La2TeI2 [R-3m] was studied in rev-vdW-DF2, where its V/N equals 38.2 Å³/atom. Within r2SCAN meta-GGA, Y2O2(C2O4) [No. 12] is found to have a V/N of 11.8 Å³/atom. CaNi2Ge2 [No. 139] was studied in DFT (PBEsol), where its V/N equals 16.1 Å³/atom. TlCuO2 [Cmcm] was studied in vdW-DF-cx, where its V/N equals 18.2 Å³/atom. AlB2-type TiB2 [No. 191] was studied in r2SCAN meta-GGA, where its V/N equals 8.5 Å³/atom. Experimentally, it has a volume of 8.55 Å³/atom (diffraction). Within r2SCAN meta-GGA, Cu2Be [I4/mmm] is found to have a V/N of 10.2 Å³/atom. Cs4Ta3SbF24 [No. 148] was studied in r2SCAN meta-GGA, where its V/N equals 19.2 Å³/atom. Within r²SCAN+rVV10, CsAlSbI7 [No. 156] is found to have a V/N of 44.2 Å³/atom. Within r2SCAN meta-GGA, LiPdTl2 [No. 225] is found to have a V/N of 19.4 Å³/atom. TaSeF3 [No. 9] was studied in r²SCAN+rVV10, where its V/N equals 18.3 Å³/atom. Within HSE06 hybrid DFT, SrCaZnBiAs [Pnma] is found to have a V/N of 28.1 Å³/atom. ZnHf2N3 [No. 160] was studied in r2SCAN meta-GGA, where its V/N equals 11.9 Å³/atom. CsCrCl3 [No. 140] was studied in HSE06+D3, where its V/N equals 26.0 Å³/atom. Experiment gives CsCrCl3 (P63mc) a volume of 28.38 Å³/atom (diffraction). BaRh [No. 166] was studied in r2SCAN meta-GGA, where its V/N equals 36.5 Å³/atom. Within r2SCAN meta-GGA, MoCoP [Pnma] is found to have a V/N of 11.9 Å³/atom. Within DFT (PBE), NaCuH3 [Pm-3m] is found to have a V/N of 8.6 Å³/atom. Within r2SCAN meta-GGA, K4BaP2S [No. 140] is found to have a V/N of 30.2 Å³/atom. Hg2MoO2F4 [C2] was studied in r²SCAN+rVV10, where its V/N equals 15.8 Å³/atom. Within r2SCAN meta-GGA, LiBa2NpO6 [I4/m] is found to have a V/N of 14.7 Å³/atom. CsTa3Te3 [No. 11] was studied in r²SCAN+rVV10, where its V/N equals 30.7 Å³/atom. Within r²SCAN+rVV10, RaAsS3 [C2/m] is found to have a V/N of 27.9 Å³/atom. GaPSeS3 [No. 1] was studied in r²SCAN+rVV10, where its V/N equals 23.0 Å³/atom. PtGe2 [No. 225] was studied in r2SCAN meta-GGA, where its V/N equals 18.1 Å³/atom. Experimentally, PtGe2 (Pnnm) has a volume of 17.39 Å³/atom (diffraction). Na2Tl2SiO4 [I-42m] was studied in r2SCAN meta-GGA, where its V/N equals 18.8 Å³/atom.